{"compound": "FeV", "space_group": "Pm-3m", "method": "r2SCAN meta-GGA", "remark": "doubtful", "atomic volume [Å³ per atom]": 13.0, "observed": "volume 12.32 Å³/atom (diffraction)"}
{"compound": "Al10TiW", "space_group": "P312", "method": "PET-OMat-S (machine-learned potential)", "atomic volume [Å³ per atom]": 15.8}